Simulation summary

When BrH$_{4}$ILi$_{2}$O$_{2}$ [Pmm2] (ε_[001] = +0.5%, uniaxial) is calculated with GW (G0W0 from r2SCAN), the calculated smallest direct gap is 6.490 eV.

When Ag$_{3}$BiCd$_{2}$O$_{6}$ [C2/m] (-3% (010) biaxial strain, out-of-plane dimension fixed) is calculated with HSE06, the calculated band gap is 0.96 eV.

We ran HSE06 on As$_{3}$B$_{3}$BiGa [P3m1] and found that its formation energy is 0.22 eV/atom.

We ran PBEsol on zinc-blende GaN [F-43m] (remark: without LO-TO splitting) and found that its highest zone-center phonon frequency is 534 cm-1. As measured, GaN (F-43m) has a highest zone-centre phonon of 552 cm⁻¹.

We ran PBEsol on Hf2Nb2CN3 [P-3m1] and found that its elastic constant C33 is 588.8 GPa, its elastic constant C44 is 132.8 GPa, its Poisson's ratio (Hill average) is 0.264, its longitudinal speed of sound in a polycrystal is 6.768 km/s, its transverse speed of sound in a polycrystal is 3.832 km/s and its elastic Debye temperature is 568.6 K.

When Cr2IrAu5 [I4/mmm] is calculated with PBEsol+DMFT, the largest lasting moment of a d shell in the paramagnet is 4.306 μB and the largest instantaneous moment of a d shell is 4.396 μB.

We ran PBEsol on Zr8AsP3 [I4mm] and found that its volume is 18.3 Å³/atom.

We ran r²SCAN on Ag3AsS2Te2 [C2] (remark: doubtful) and found that its hole mass (harmonic mean over directions) is 0.264 m_e.

When Au$_{2}$Cs$_{2}$SSe$_{3}$ [Amm2] is calculated with PBEsol, the mean electron effective mass is 0.55 m_e.

When AgH$_{6}$Rb$_{2}$Rh [P$\bar{3}$m1] is calculated with OFR2, the volume is 15.8 Å³/atom.

When Cd2Si2PSb3 [C2] is calculated with HSE06, the formation energy is -0.05 eV/atom.

We ran PBEsol on O$_{2}$Sb$_{2}$Te [I4/mmm] and found that its lowest optical phonon at the zone centre (negative if imaginary) is -55.22 cm⁻¹.

When As$_{4}$HgSn$_{2}$Zn [I$\bar{4}$] is calculated with PBEsol+SOC (remark: doubtful: it includes the strain energy of another functional's geometry), the formation energy is -0.08 eV/atom.

We ran r²SCAN on Ba$_{2}$LaSe$_{6}$Ta [R$\bar{3}$] and found that its calculated smallest direct gap is 1.134 eV.

When C$_{4}$NbTaV$_{2}$ [Pmm2] is calculated with r²SCAN, the formation energy is -0.61 eV/atom.

We ran MS2 on ScNiGa5 [P4/mmm] and found that its calculated band gap is 0.00 eV.